DFT results

IrMoO₅ [Amm2], +3% biaxial strain in the (001) plane, other dimensions held
functional: PBE
mean distance to the nearest neighbour: 1.934 Å
shortest distance from O to its first shell of neighbours: 1.787 Å
longest distance from O to its first shell of neighbours: 2.074 Å

B3 BeS
functional: HSE06@PBE
calculated smallest direct gap: 6.842 eV

ZrPtS₂Se₂, atomically thin sheet, -0.75% biaxial strain in its plane
functional: PBEsol
calculated smallest direct gap: 0.953 eV

Pd
functional: LDA
volume: 14.2 Å³/atom
measured: volume = 14.71 Å³/atom (diffraction)

In₅S₅Cl [P2₁/m], +2.25% biaxial strain in the (001) plane, other dimensions held
functional: HSE06@PBE
calculated band gap: 1.89 eV

Zn3SSeTe [Cm], -2.4% uniaxial strain along [010], other dimensions held
functional: PBE
energy relative to the unstrained cell: 5.035 meV/atom
uniaxial stress, positive in tension: -2.517 GPa

Cu3Au-type Ag₃In
functional: PBE
volume: 18.9 Å³/atom
measured: volume = 17.79 Å³/atom (diffraction)

KNbO₃ [Amm2]
functional: PBEsol
remark: doubtful: the cell may not be fully relaxed; without LO-TO splitting
highest zone-center phonon: 574 cm-1
measured: highest zone-centre phonon = 601 cm⁻¹ (orthorhombic perovskite, ceramic, Raman)

sinoite (Si₂N₂O), at 4 GPa
functional: SCAN
volume: 11.4 Å³/atom
measured: Si2N2O (Cmc21) at ambient pressure: volume = 11.76 Å³/atom (diffraction)

rutile SnO₂, -1% biaxial strain in the (001) plane
functional: revPBE
calculated smallest direct gap: 1.156 eV
measured: SnO2 (P42/mnm): band gap = 3.5 eV (n-type electrode)

Y2Sc5GaN8 [P4/mmm], -1% biaxial strain in the (001) plane
functional: SevenNet-l3i5 (machine-learned potential)
volume: 12.1 Å³/atom

W₄S₅Se₃ [Pm]
functional: optB88-vdW
formation energy: -0.84 eV/atom

NbP [I41md], +1.6% biaxial strain in the (001) plane
functional: r2SCAN
remark: without LO-TO splitting
highest zone-center phonon: 385 cm-1
measured: unstrained NbP (I41md): highest zone-centre phonon = 391 cm⁻¹ (single crystal, Raman at room temperature)

Pb₄Zr₂Sb₂O₁₃ [Imm2], -3.6% uniaxial strain along [100]
functional: PET-OMat-S (machine-learned potential)
energy relative to the unstrained cell: 11.44 meV/atom
uniaxial stress, positive in tension: -6.996 GPa

fcc Ti
functional: spline MEAM (force field)
shear modulus (Hill average): 40.17 GPa
Young's modulus (Hill average): 106.1 GPa
energy relative to the hcp structure: 38.72 meV/atom
measured: Ti (P63/mmc): shear modulus = 45 GPa (298 K, annealed); Ti (hcp, P63/mmc): Young's modulus = 116 GPa

In₂GaAlO₆ [P6̄m2], +2.25% uniaxial strain along [0001]
functional: HSE06@PBE
calculated smallest direct gap: 3.664 eV

NaFe₂O₃ [P3̄m1]
functional: r2SCAN
remark: not the ground state
magnetic moment: 1.50 μB/atom

beta-Ag2Te [P21/c]
functional: SevenNet-0 (machine-learned potential)
volume: 23.5 Å³/atom
measured: volume = 22.56 Å³/atom (297 K, diffraction)

Zn [R3̄m]
functional: SevenNet-l3i5 (machine-learned potential)
volume: 15.1 Å³/atom
measured: Zn (P63/mmc): volume = 15.21 Å³/atom (diffraction)

NaSb [F4̄3m]
functional: PBE+D3
volume: 40.5 Å³/atom
measured: NaSb (P21/c): volume = 29.80 Å³/atom (diffraction)

ScSbSeTe2 [P21/m]
functional: PBE+D3(BJ)
formation energy: -0.80 eV/atom

WTiO₄ [Cmmm], +3% biaxial strain in the (010) plane
functional: PBE+rVV10L
density of states within about 0.2 eV of the Fermi level: 0.706 states/eV per atom

half-Heusler NbFeBi
functional: r2SCAN+rVV10
volume: 18.3 Å³/atom

Si₆Ge₅Sn [Cm]
functional: PBE
formation energy: 0.05 eV/atom

SnGeSiN₄ [I2₁2₁2₁]
functional: PET-OMAD-S (machine-learned potential)
formation energy: -0.36 eV/atom

Al₂NAs [P3m1]
functional: PBE+D3(BJ)
formation energy: -0.52 eV/atom

Mo3SnS8 [Pmm2]
functional: PBE+D3(BJ)
formation energy: -0.66 eV/atom

InBi [Fm3̄m]
functional: PW91
volume: 31.7 Å³/atom
measured: InBi (P4/nmm): volume = 29.88 Å³/atom (diffraction)

TaNbMo₃ [R3m], +3.6% uniaxial strain along [1-100], other dimensions held
functional: PBE
mean distance to the nearest neighbour: 2.762 Å
shortest distance from Ta to its first shell of neighbours: 2.792 Å
longest distance from Ta to its first shell of neighbours: 3.280 Å

TaNbC₂ [P6̄]
functional: SevenNet-0 (machine-learned potential)
formation energy: -0.16 eV/atom

VAsBr, atomically thin sheet, +3% biaxial strain in its plane
functional: PBE
density of states within about 0.2 eV of the Fermi level: 0.742 states/eV per atom
spin polarisation near the Fermi level: -38.19 %
energy relative to the unstrained cell: 16.25 meV/atom
mean in-plane stress, positive in tension: 2.209 N/m

InAl2N3 [P3m1], -2% uniaxial strain along [1-100]
functional: PBEsol
volume: 11.9 Å³/atom